DFT results

At the r2SCAN+rVV10 level, Al$_2$Ni$_2$PtCu [Amm2] shows a cell volume per atom of 12.4 Å3/atom. At the hybrid DFT (HSE06) level, AlScGa$_4$Y$_2$N$_8$ [Amm2] shows a cell volume per atom of 13.1 Å3/atom. According to DFT (r2SCAN), AlGa$_2$As$_3$ [Cmc2$_1$] has a cell volume per atom of 22.8 Å3/atom. According to DFT (PBEsol), Au$_4$Pd$_3$La$_2$ [Fmmm] has a cell volume per atom of 19.3 Å3/atom. According to PET-OMat-S (machine-learned potential), FeMn$_3$Nb$_4$ [Pmmm] (+0.8% (010) biaxial strain) has a cell volume per atom of 14.6 Å3/atom. At the DFT (PBEsol) level, GeSn$_6$C [R3m] shows a cell volume per atom of 29.0 Å3/atom. According to DFT (PBEsol), AlFe$_2$Hf [Fm-3m] has a cell volume per atom of 13.2 Å3/atom. According to DFT (PBEsol), MgGa2O4 [Pnma] has a cell volume per atom of 9.5 Å3/atom. According to HSE06+D3, Ga$_2$TeSe [P6$_3$mc] has a cell volume per atom of 28.0 Å3/atom. According to PET-MAD-S 1.6 (machine-learned potential), PdNbSi [Pnma] (ε_[100] = -1%, uniaxial) has a cell volume per atom of 15.0 Å3/atom. According to PET-OMat-S (machine-learned potential), LiGe$_2$P$_3$ [Imm2] has a cell volume per atom of 20.8 Å3/atom. At the rev-vdW-DF2 level, WReS$_2$Se$_2$ [Pm] shows a cell volume per atom of 19.3 Å3/atom. According to MS-PBEl, CaAs [Fm-3m] has a cell volume per atom of 28.0 Å3/atom. As measured, CaAs (P-62m) has a volume of 26.39 Å³/atom (diffraction). At the hybrid DFT (HSE06) level, Pb$_4$MgS$_3$Se$_2$ [I4/mmm] shows a cell volume per atom of 26.6 Å3/atom. At the DFT (r2SCAN) level, HfAg$_2$BaSe$_4$ [I222] shows a cell volume per atom of 28.4 Å3/atom. According to OFR2, SnIr [Pm-3m] has a cell volume per atom of 17.2 Å3/atom. Experimentally, SnIr (P63/mmc) has a volume of 19.05 Å³/atom (diffraction). According to DFT (r2SCAN), ZnCu$_2$CdSc$_4$ [R-3m] (+0.75% (0001) biaxial strain) has a cell volume per atom of 18.8 Å3/atom. According to PET-OMAD-S (machine-learned potential), PbCuSr [P6$_3$/mmc] (remark: doubtful: it relaxed to a cell whose proportions differ from the given one's by over 8%) has a cell volume per atom of 27.3 Å3/atom. At the DFT (r2SCAN) level, L12 Rh$_3$V shows a cell volume per atom of 13.5 Å3/atom. Measurements on Rh3V (Pm-3m) find a volume of 13.55 Å³/atom (diffraction). According to PET-OMat-S (machine-learned potential), CoIrRu$_4$ [P3m1] has a cell volume per atom of 13.5 Å3/atom. At the DFT (PBEsol) level, FeB-type titanium monoboride (+1.2% (010) biaxial strain) shows a cell volume per atom of 10.6 Å3/atom. In experiments on unstrained TiB (Pnma), the volume is 10.67 Å³/atom (diffraction). At the r2SCAN+rVV10 level, C$_6$H$_{12}$O$_6$Re$_2$S$_2$ [P-1] (at a pressure of 2 GPa) shows a cell volume per atom of 9.9 Å3/atom. As measured, C6H12O6Re2S2 (P-1) at ambient pressure has a volume of 11.32 Å³/atom (173 K, diffraction). According to DFT (r2SCAN), AlFe$_2$Ta [P4/mmm] has a cell volume per atom of 12.8 Å3/atom. At the rVV10 level, CBrN [P4/nmm] shows a cell volume per atom of 22.1 Å3/atom. At the DFT (r2SCAN) level, CuLiRbAs [P2$_1$/m] shows a cell volume per atom of 25.5 Å3/atom. According to DFT (PBEsol), CaCu4In [F-43m] (+3% biaxial strain in the (110) plane) has a cell volume per atom of 15.8 Å3/atom. At the SevenNet-0 (machine-learned potential) level, AlAu$_3$Sr$_2$Ge$_4$ [P-4m2] (ε_[001] = +1.6%, uniaxial) shows a cell volume per atom of 22.1 Å3/atom. At the DFT (PBEsol) level, Nb$_2$SiC [P6$_3$/mmc] (+1% (0001) biaxial strain) shows a cell volume per atom of 13.7 Å3/atom. At the PET-OMat-S (machine-learned potential) level, Ta2W2Co [I4/mmm] (remark: not the ground state) shows a cell volume per atom of 15.9 Å3/atom. According to DFT (r2SCAN), Na$_2$HF [P4/mmm] has a cell volume per atom of 12.6 Å3/atom. According to DFT (PBEsol), AgLuTeSe [P2/m] has a cell volume per atom of 24.7 Å3/atom. According to DFT (PBEsol), eta2-CuAl [C2/m] (+2.25% (001) biaxial strain) has a cell volume per atom of 14.1 Å3/atom. In experiments on unstrained CuAl (C2/m), the volume is 14.03 Å³/atom (diffraction).